DFT results

Compound  Symmetry  Theory  Refractive index  Birefringence  measured
BaCl2  P4/nmm  r²SCAN, of the electrons alone, at long wavelengths  1.735  0.024  BaCl2 (α, Pnma): refractive index 1.736
KNa2B3O6  P-1  r²SCAN, of the electrons alone, at long wavelengths  1.521  0.098  -
AgZnPO4  I-4  PBEsol, of the electrons alone  1.832  0.062  -
Pb3MgNb2O9  P-3m1  r²SCAN, of the electrons alone, at long wavelengths  2.460  0.072  Pb3MgNb2O9 (Pm-3m): refractive index 2.53 (single crystal, at 632.8 nm, 298 K)
thallium copper hafnium sulfide TlCuHfS3  Cmcm  r²SCAN, of the electrons alone, at long wavelengths  2.955  0.381  -
Ga2SiO5  Cmc21  r²SCAN, of the electrons alone, at long wavelengths  1.674  0.043  -
NaAlF4  Cmcm  r²SCAN, of the electrons alone, at long wavelengths  1.351  0.005  -
pyrochlore Sc2Si2O7  -  r²SCAN, of the electrons alone, at long wavelengths  2.027  0.000  Sc2Si2O7 (C2/m): refractive index 1.803 (at 589 nm, greatest principal value)
Cu2P2SeS  P2_1  r²SCAN, of the electrons alone  3.705  0.167  -
orthorhombic PrScO3  -  LDA, of the electrons alone, at long wavelengths  2.237  0.058  PrScO3 (Pnma): refractive index 2.2 (film, ellipsometry at 400 nm)
Cs2RbGaF6  Fm-3m  r²SCAN, of the electrons alone, at long wavelengths  1.488  0.000  -
cesium lithium lead sulfide CsLiPbS2  I-4m2  r²SCAN, of the electrons alone  2.246  0.424  -
Na2ZnGeS4  C2/c  r²SCAN, of the electrons alone, at long wavelengths  2.108  0.109  -
indium titanium niobium nitride InTiNbN4  Ima2  r²SCAN, of the electrons alone, at long wavelengths  3.113  0.105  -
farringtonite Mg3(PO4)2  -  r²SCAN, of the electrons alone, at long wavelengths  1.546  0.015  refractive index 1.559 (farringtonite, at 589 nm, greatest principal value, natural mineral)
lithium tin sulfide Li4SnS4  Pnma  r²SCAN, of the electrons alone, at long wavelengths  2.042  0.139  -
OsSbAs  Pmn2_1  r²SCAN, of the electrons alone  4.310  0.639  -
Sr(SCN)2  C2/c  r²SCAN, of the electrons alone, at long wavelengths  1.801  0.301  -
Be7SiN6  Pc  r²SCAN, of the electrons alone, at long wavelengths  2.090  0.078  -
scandium aluminum oxide ScAlO3  R3m  r²SCAN, of the electrons alone, at long wavelengths  1.938  0.107  -
LaB3O6  C2/c  r²SCAN, of the electrons alone, at long wavelengths  1.777  0.102  refractive index 1.769 (monoclinic, single crystal, at 589 nm, middle principal value)
NaN3  I4/mcm  r²SCAN, of the electrons alone, at long wavelengths  1.645  0.296  NaN3 (R-3m): refractive index 1.38 (in the basal plane), size of the birefringence 0.36 (at 589 nm)
lithium bismuth oxide LiBiO3  R-3  r²SCAN, of the electrons alone  2.116  0.299  -
TaO(AsO4)  Pnma  PBEsol, of the electrons alone, at long wavelengths  2.023  0.273  -